{"compound": "tetragonal AgAlCl4", "space_group": "No. 121", "method": "r2SCAN+rVV10", "formation energy [eV/atom]": -1.46}
{"compound": "orthorhombic ThGe", "space_group": "No. 63", "method": "DFT (r2SCAN)", "magnetization M [Bohr magnetons per atom]": 0.00}
{"compound": "rhombohedral Rb3Co2H9", "space_group": "No. 160", "method": "DFT (r2SCAN)", "highest Γ-point phonon frequency without LO–TO splitting [cm⁻¹]": 1895, "position of the strongest IR band [cm⁻¹]": 1825, "ratio of strongest-line to total infrared intensity (I_max/I_tot) [%]": 25, "IR intensity of the strongest mode [km/mol per formula unit]": 1896, "ΣI_IR/V (all modes) [km/mol per Å³]": 37.59}
{"compound": "chalcopyrite CuInTe2", "method": "hybrid DFT (HSE06)", "calculated electronic band gap [eV]": 0.98, "expt.": "band gap 1.0 eV"}
{"compound": "tetragonal Sr4SnS5", "space_group": "No. 87", "method": "r2SCAN+rVV10, averaged at 300 K", "average hole effective mass [m₀]": 0.39}
{"compound": "hexagonal W3MoC4", "space_group": "No. 187", "method": "DFT-PBEsol", "phonon-limited electrical resistivity at 300 K in the lowest-resistivity direction [μΩ-cm]": 10.08, "resistivity anisotropy ρ_max/ρ_min": 1.06, "resistivity of a square wire of width 8 nm at 300 K [μΩ-cm]": 28.1}
{"compound": "monoclinic InTaOBr4", "space_group": "No. 5", "method": "r2SCAN+rVV10 with independent particles and HSE06's gap", "high-frequency dielectric constant ε_∞ in the independent-particle approximation": 5.95, "polarization anisotropy of the absorption onset [eV]": 0.49, "theoretical maximum solar cell efficiency for a film 500 nm thick [%]": 16.9, "abs. coeff. (589 nm) [per μm]": 6.01}
{"compound": "rhombohedral KYCdTe3", "space_group": "No. 160", "method": "r2SCAN+rVV10", "ρ [g cm⁻³]": 4.93, "decomposition energy ΔE_d (compound minus competing phases) [meV/atom]": 24, "cohesive energy [eV/atom]": 3.61}